Q: What does PET-OMat-S (machine-learned potential) give for Al5 Rh4 Ti1 [P4/mmm] (-0.75% equibiaxial strain in (001))?
A: The atomic volume is 14 Å^3/atom.

When unstrained LiTaO3 (R3c) is measured, the band gap is 4.7 eV.
Q: What does GW (G0W0 from PBE) give for paraelectric lithium tantalate ([0001]–[11̄00] shear strain: +2.25%)?
A: The calculated band gap E_g is 4.6 eV.

Q: What does r²SCAN+rVV10 give for Ca1 Mg1 Sb1 [I4/mmm] (uniaxial strain ∥ [001]: -3%, transverse dimensions constant)?
A: The calculated band gap E_g is 0.0 eV.

Q: What does MACE-MPA-0 (machine-learned potential) give for Na1 Sc1 Te2 [R3̄m]?
A: The formation energy per atom is -1.2 eV/atom.

Task: estimate the r2SCAN result for Bi3 O9 Ru1 Ti2 [C2/m].
Answer: average distance from the Ti site to its 6 nearest neighbors 2.016 Å

Task: estimate the MACE-MPA-0 (machine-learned potential) result for Nb5 Ta3 [R32].
Answer: bulk modulus 184 GPa

Q: What does MACE-MPA-0 (machine-learned potential) give for Ir1 La1 Lu5 Se2 [Amm2]?
A: The formation energy per atom is -0.9 eV/atom.

Task: estimate the MACE-MPA-0 (machine-learned potential) result for Ag1 Cu1 [P2₁/m] (under uniaxial strain of -0.75% in the [001] direction).
Answer: E_strain 0.216 meV/atom and uniaxial tensile stress (negative in compression) -0.617 GPa

As measured, Sc2Si2O7 (Fd-3m) has a = 9.287 Å (powder, X-ray diffraction) and a density of 4.28 g/cm³ (pyrochlore).
Q: What does r2SCAN give for pyrochlore Sc2Si2O7 [Fd-3m]?
A: The a-axis length is 9.301 Å, the D_calc is 4.261 g cm⁻³, the mean distance to the closest neighbouring atom is 1.845 Å, the minimum first-shell coordination distance d_min of O is 1.781 Å and the maximum first-shell bond length around oxygen is 2.014 Å.

Q: What does optPBE-vdW give for Ge4 Pd3 Zr1 [Pm] (remark: doubtful: it includes the strain energy of another functional's geometry)?
A: The formation energy per atom is -0.3 eV/atom.

Task: estimate the PET-OMat-S (machine-learned potential) result for Fe6 Si1 Zn1 [R3̄m].
Answer: polycrystalline shear modulus in the Voigt-Reuss-Hill approximation 57.59 GPa, VRH-averaged elastic modulus E 146.4 GPa, elastic constant C11 240.8 GPa, elastic constant C12 50.29 GPa, elastic constant C13 18.09 GPa and elastic constant C33 305.7 GPa

Q: What does HSE06+D3 give for carbon dioxide-III (at 4 gigapascals)?
A: The maximum first-shell bond length around oxygen is 1.160 Å and the relative change in volume ΔV/V_0 is -21.95 %.

Task: estimate the PBEsol result for Al3 As4 Ga1 [R3m] (-1% equibiaxial strain in (0001)) (remark: without LO-TO splitting).
Answer: highest-frequency Γ mode without LO–TO splitting 381 cm^-1

Task: estimate the PBEsol result for Li2 Lu1 S4 Y1 [I4̄m2].
Answer: atomic volume 19 Å^3/atom

Task: estimate the HSE06 result for Hg5 P4 Sr1 [P3̄m1].
Answer: DOS within ~0.2 eV of E_F 0.165 states/eV per atom

Task: estimate the HSE06 result for Mo3 Nb4 W2 [P3̄m1] (+1% equibiaxial strain in (0001)).
Answer: calculated band gap E_g 0.0 eV

Task: estimate the SevenNet-l3i5 (machine-learned potential) result for Co3 Hf2 Ni1 Si4 [C222].
Answer: polycrystalline shear modulus in the Voigt-Reuss-Hill approximation 57.68 GPa, VRH-averaged elastic modulus E 157.5 GPa, Hill-averaged Poisson ratio 0.366, polycrystalline longitudinal elastic wave velocity v_l 5.594 km/s, v_t (polycrystal) 2.575 km/s and Debye temperature derived from elastic moduli 363.2 K

Task: estimate the HSE06 result for Br1 Cd1 Cl2 Rb1 [P4/mmm] (fixed CsCdCl₂Br cell).
Answer: calculated band gap E_g 2.6 eV

Task: estimate the HSE06+D3(BJ) result for Hf2 Re1 S3 Se3 [Cm].
Answer: DOS within ~0.2 eV of E_F 0.108 states/eV per atom

Q: What does PBEsol give for In4 Sb3 Se1 [Cmmm]?
A: The formation energy per atom is -0.1 eV/atom.

Q: What does PBEsol give for Co5 Pd1 [P4/mmm] (-1.5% equibiaxial strain in (110))?
A: The a-axis length is 2.541 Å, the unit-cell parameter c is 10.24 Å, the D_calc is 10.08 g cm⁻³, the mean distance to the closest neighbouring atom is 2.411 Å, the minimum first-shell coordination distance d_min of Pd is 2.541 Å and the maximum first-shell bond length around palladium is 2.629 Å.

Task: estimate the PBEsol result for Co2 Ge1 La2 P2 Si1 [P2₁/m] (antiferromagnetic order between adjacent (010) planes).
Answer: atomic volume 19 Å^3/atom

Task: estimate the r²SCAN+D3(BJ) result for Hf3 Se3 Te5 Zr1 [P3m1] (at 3 gigapascals).
Answer: atomic volume 26 Å^3/atom

Q: What does PBEsol give for Co1 Ni4 Pd1 Pt2 Si4 [Amm2]?
A: The atomic volume is 12 Å^3/atom.